Task: estimate the GGA-PBE result for hcp rhodium (P6_3/mmc).
Answer: volume 14.2 Å^3/atom
Experiment gives Rh (Fm-3m) a volume of 13.75 Å³/atom (diffraction).

Q: What does SevenNet-l3i5 (machine-learned potential) give for Ba2TiPbO6 (P4/mmm) (at 5 GPa)?
A: The volume is 14.2 Å^3/atom.

Task: estimate the r²SCAN result for diniobium carbide (P-3m1).
Answer: volume 14.1 Å^3/atom

Task: estimate the rVV10 result for CoCuH4O4 (P-1) (+1.6% axial strain in the [100] direction).
Answer: volume 8.3 Å^3/atom